We ran MS2 on Pb4SeTe3 [P4/mmm, no. 123] (remark: doubtful: it includes the strain energy of another functional's geometry) and found that its formation energy is -0.39 eV atom⁻¹.
We ran DFT-PBEsol on indium niobate (InNbO4) [C2/m, no. 12] (remark: without LO-TO splitting) and found that its highest optical phonon frequency at Γ is 929 1/cm. When InNbO4 (P2/c) is measured, the highest zone-centre phonon is 817 cm⁻¹ (powder, Raman spectroscopy).
When Pb5Se4Te [R-3m] (at 6 GPa) is calculated with DFT-PBEsol, the atomic volume is 26.7 Å3/atom.
When Sr3AlPO3 [P63/mmc, no. 194] is calculated with mTASK, the conduction-band effective mass is 0.34 m_0.
We ran DFT-HSE06 on Mo3W [Fm-3m, no. 225] and found that its calculated VBM–CBM gap is 0.00 eV.
When HfPt2Se4Te2 [P-3m1] (on the lattice of TiPt2Se4Te2) is calculated with mTASK (remark: doubtful), the density of states within about 0.2 eV of the Fermi energy is 0.195 states/eV per atom.
We ran PBEsol+DMFT on HfFe5 [P2/m, no. 10] and found that its maximum dynamically screened moment of a d shell in the paramagnetic state is 2.043 μB and its instantaneous d-shell moment (maximum over sites) is 2.480 μB.
We ran DFT-HSE06 on SnPSe [Immm, no. 71] and found that its formation energy is 0.06 eV atom⁻¹.
When Pd2Tl3 [P-3m1, no. 164] is calculated with DFT (LDA), the atomic volume is 20.9 Å3/atom.
When Ca3FeCu2O6 [C2/m, no. 12] is calculated with DFT (LDA), the density of states within about 0.4 eV of the Fermi energy is 0.309 states/eV per atom, the near-E_F spin polarization is -58.20 % and the largest on-site spin moment is 2.612 μB.
We ran DFT-HSE06 on SnCd4Se4Te [R3m, no. 160] (remark: doubtful: it includes the strain energy of another functional's geometry) and found that its formation energy is -0.52 eV atom⁻¹.
When Zr3BN [R-3] (on the lattice of Zr3CN) is calculated with DFT-r2SCAN, the mean nearest-neighbor separation is 2.264 Å and the average B-site bond length (6 nearest neighbors) is 2.354 Å.
When Rb2PbF2Cl2 [I4/mmm] (on the lattice of Cs2PbF2Cl2) is calculated with DFT-PBEsol, the calculated minimum direct band gap is 3.341 eV.
We ran DFT-PBEsol on AlBAs2 [R3m, no. 160] (-2% uniaxial strain along [1-100]) and found that its lowest ω_opt(Γ) (< 0 if imaginary) is 82.67 1/cm.
When CdTi2O5 [Cmcm, no. 63] is calculated with DFT-HSE06, the highest zone-center phonon frequency of the computed cell is 1002 1/cm.
We ran DFT-PBEsol on InAsO3 [R3m] and found that its lowest ω_opt(Γ) (< 0 if imaginary) is 117.8 1/cm, its mean electronic dielectric constant ε_∞ is 3.859, its direction-averaged n(0) is 1.964 and its birefringence (n_e − n_o) is -0.057.
We ran SCAN+rVV10 on Ca2SnF8 [C2/m, no. 12] (+1.5% shear strain between [010] and [001]) and found that its E_strain is 0.139 meV per atom and its stress in shear is 0.217 GPa.
We ran DFT-PBEsol on GaAl4As3Sb2 [R3m, no. 160] and found that its hole effective mass m_h* harmonically averaged over directions is 0.160 m_0, its Hill shear modulus is 35.06 GPa, its aggregate Young's modulus Y (VRH) is 88.68 GPa, its elastic modulus C11 is 115.8 GPa and its elastic modulus C12 is 39.09 GPa.
When YCuOS [P4/nmm, no. 129] (at 5 GPa) is calculated with DFT-HSE06, the calculated minimum direct band gap is 2.923 eV.
When PtCu [Pm-3m, no. 221] is calculated with EAM (force field) (remark: without LO-TO splitting), the highest optical phonon frequency at Γ is 212 1/cm.
When Ca2AuN [R-3m, no. 166] is calculated with PET-MAD-S 1.6 (machine-learned potential), the Hill shear modulus is 32.85 GPa, the aggregate Young's modulus Y (VRH) is 83.60 GPa, the elastic modulus C11 is 106.1 GPa, the elastic modulus C12 is 35.49 GPa, the elastic modulus C13 is 37.51 GPa and the elastic modulus C33 is 118.5 GPa.
We ran r2SCAN+D3(BJ)-ATM on ZrNbCSn [P-3m1] and found that its formation energy is -0.73 eV atom⁻¹.
We ran r2SCAN+SOC on RuLiZn2 [Fm-3m] (remark: doubtful) and found that its Fermi velocity averaged over the Fermi surface is 5.095 10⁵ m/s.
We ran rVV10 on LuSbI6 [C2, no. 5] (+1% biaxial strain in the (001) plane) and found that its atomic volume is 42.1 Å3/atom.